| formula | space group | system | theory | calculated bandgap energy [eV] | expt. |
|---|---|---|---|---|---|
| ordered Hf0.75Zr0.25O2 | P-4m2 | - | GW (G0W0@PBE) | 6.1 | - |
| HfPtSi | F-43m | - | PBE0@PBE | 2.1 | - |
| CdMnTe2 | C2/m | - | DFT-PBE | 0.0 | CdMnTe2 (alloy, F-43m): band gap = 2.1 eV (293 K, optical absorption edge) |
| CdO3Sn | C2/m | under biaxial strain of -2% in the (001) plane | HSE06@PBE | 2.1 | unstrained CdO3Sn (Pnma): band gap = 3.0 eV (powder) |
| Li2NbO6Ta | Amm2 | - | HSE06@PBE | 5.3 | - |
| ordered Ge0.2Si0.8C | P3m1 | in the SnSi4C5 lattice | HSE06@PBE | 2.5 | - |
| Cl6K3La | Fm-3m | - | HSE06@PBE | 5.8 | - |
| ordered Ga0.75Al0.25P | P3m1 | - | HSE06@PBE | 2.2 | - |
| ordered Mg0.5Zn0.5O | Pmn21 | - | DFT-HSE06 | 3.5 | Mg0.5Zn0.5O (alloy): band gap = 4.5 eV (film, metastable solid solution) |
| Rb2S5Si3Sr8 | Fmm2 | - | DFT-PBE | 0.0 | - |
| wurtzite BeS | - | - | GW (G0W0@PBE) | 5.0 | BeS (F-43m): band gap = 5.5 eV |
| Cd2SSe | P-4m2 | +3% biaxial strain in the (001) plane | RPBE | 0.7 | - |
| AlGaO3 | R-3 | under biaxial strain of -3% in the (0001) plane | HSE06@PBE | 6.4 | AlGaO3 (alloy, R-3c): band gap = 6.45 eV (film, XPS energy-loss onset) |
| AuBi3 | Fm-3m | - | DFT-r2SCAN | 0.0 | - |
| AsB2N | P-4m2 | under uniaxial strain of -1.5% in the [001] direction, other dimensions fixed | HSEsol | 0.6 | - |
| Ge2N4Si | Cc | - | PBE0@PBE | 4.8 | - |
| AuCu3Sb4 | P2/m | - | PW91 | 0.0 | - |
| rhombohedral LaGaO3 | R-3c | +1.5% uniaxial strain along [0001] | DFT-HSE06 | 5.0 | unstrained LaGaO3 (orthorhombic perovskite, Pnma): band gap = 4.4 eV |
| La2O8PTa | Cm | - | PBEsol0 | 4.7 | - |
| 15R-CSi | - | under biaxial strain of +2.4% in the (0001) plane | HSEsol | 2.7 | unstrained CSi (15R, R3m): band gap = 3.0 eV (indirect) |
| CuIn2O6Sn | P-6m2 | - | r2SCAN+rVV10 | 0.0 | - |
| Ga3AlO6 | Cm | - | HSE06@PBE | 4.2 | Al0.5Ga1.5O3 (alloy, monoclinic beta, C2/m): band gap = 5.15 eV (film, XPS energy loss onset) |
| CrHfN3Zr | P3m1 | - | DFT-HSE06 | 0.0 | - |
| HfGeSi4N8 | I-4 | -4.5% biaxial strain in the (001) plane | PBE0@PBE | 4.6 | - |
| wurtzite SZn | P63mc | uniaxially strained by +1.6% along [11-20] | HSE06@PBE | 3.4 | unstrained SZn (2H, P63mc): band gap = 3.91 eV (2 K, gap at Gamma) |
| Cd5MgS3Te3 | Pm | under biaxial strain of +2.4% in the (001) plane | DFT-PBE | 0.6 | - |
| GeMgO7Si2 | C2 | - | HSE06@PBE | 5.6 | - |
| CuInO2 | R3m | under 1.5 GPa | DFT-r2SCAN | 0.0 | - |
| BiCs2F6In | Fm-3m | - | PBEsol+D3(BJ) | 1.6 | - |
| La3LuO6 | Cm | - | HSEsol | 5.3 | - |
| wurtzite GaAs | P63mc | - | DFT-HSE06 | 1.0 | GaAs (phase not stated): band gap = 1.43 eV (near room temperature) |
| Hf2Se6V | - | two-dimensional (2D) nanosheet, -1% in-plane biaxial strain | DFT-PBE | 0.0 | - |